First-principles data

[GLLB-SC] ordered In0.75Ga0.125Al0.125N (Pm), pressurized to 3 GPa: calculated lowest direct band-gap energy E_dir = 0.728 eV
[WC] CoNiBr4, sheet, +0.75% biaxial strain in its plane: largest on-site spin moment = 2.474 μ_B
[hybrid DFT (HSE06)] YBiO2Te (I4mm): calculated lowest direct band-gap energy E_dir = 2.375 eV
[DFT (PBEsol)] Al2CuNi (P4/mmm), ε_biax = +1% in the (100) plane: volume per atom = 12 Å^3/atom
[WC] Ru5Nb4Ti (P4/mmm), sheared by +5.4% between the [001] and [100] axes: mean density of states in a window of roughly ±0.2 eV centred on EF = 0.979 states/eV per atom
[DFT (LDA)] ZrGeO4 (P-4m2): electron band mass = 0.25 m_e
[r²SCAN+rVV10] NiAs-type AlP, P = 2 GPa, initial structure type NiAs: mean density of states in a window of roughly ±0.2 eV centred on EF = 0.109 states/eV per atom, enthalpy relative to the P63/mmc phase = -392.8 meV atom⁻¹
[DFT (PBE)] Al3Cu (Pm-3m): E_f = 0.0 eV/atom
[PET-OMAD-S (machine-learned potential)] Zr3PbO4F6 (Fm-3m), pressurized to 16 GPa (remark: without LO-TO splitting): maximum zone-center phonon frequency (no LO-TO splitting) = 700 cm⁻¹
[DFT (PBE)] NbAs (I41md), +1.2% biaxial strain in the (001) plane: volume per atom = 18 Å^3/atom [expt.: unstrained NbAs (I41md): volume = 17.39 Å³/atom (diffraction)]
[PBE+D3(BJ)] ReW3Se8 (P-6m2): a = 3.275 Å, c = 25.46 Å, ρ = 9.613 g/cc, mean distance to the closest neighbouring atom = 2.531 Å, shortest bond length from Se to its first coordination sphere = 2.522 Å, largest Se–ligand distance in the first coordination shell = 2.535 Å
[DFT (LDA)] ordered ZnS0.6Te0.4 (R3m), [11-20] axis strained uniaxially by -1%: ΔE vs. the undeformed cell = 0.604 meV atom⁻¹, uniaxial stress (+ tensile, − compressive) = -0.884 GPa
[PBE0] ordered Cd0.5Zn0.5Se (P-4m2): calculated band gap Eg = 2.6 eV [expt.: Cd0.5Zn0.5Se (alloy, F-43m): band gap = 2.1 eV (experimental value quoted from Adachi's 2009 compilation)]
[MACE-MPA-0+D3(BJ) (machine-learned potential)] SnSi2O6 (C2): E_f = -2.5 eV/atom
[DFT (LDA)] CoCu3 (Cmmm): calculated band gap Eg = 0.0 eV
[SevenNet-0 (machine-learned potential)] NbRuSr2O6 (P4/mmm), ε_biax = +1.6% in the (110) plane: ΔE vs. the undeformed cell = 4.932 meV atom⁻¹, average in-plane stress (σxx + σyy)/2 (tensile > 0) = 3.689 GPa
[MACE-MPA-0 (machine-learned potential)] LaP3O8 (Cm) (remark: without LO-TO splitting): maximum zone-center phonon frequency (no LO-TO splitting) = 1239 cm⁻¹
[DFT (LDA)] GaCuO2 (P-6m2): calculated band gap Eg = 0.0 eV [expt.: GaCuO2 (delafossite): optical gap = 3.6 eV (direct absorption edge)]
[MS2] In3PAsSb (Cm) (remark: doubtful: so small a gap may close between the k-points): calculated band gap Eg = 0.0 eV
[DFT (LDA)] AlTi (P4/nmm) (remark: without LO-TO splitting): maximum zone-center phonon frequency (no LO-TO splitting) = 282 cm⁻¹
[revPBE] cuprite Cu2O, sheared by +6.75% between the [001] and [110] axes: lowest Γ-point phonon frequency excluding acoustic modes (imaginary reported as negative) = 68.81 cm⁻¹
[GW (G0W0 from PBE)] ZrHfO4 (P-4m2): calculated band gap Eg = 5.8 eV
[DFT (r2SCAN)] FePtNi (I4mm) (remark: doubtful: it includes the strain energy of another functional's geometry): E_f = -0.2 eV/atom
[hybrid DFT (HSE06)] InSc2YN4 (P2/m): calculated lowest direct band-gap energy E_dir = 1.857 eV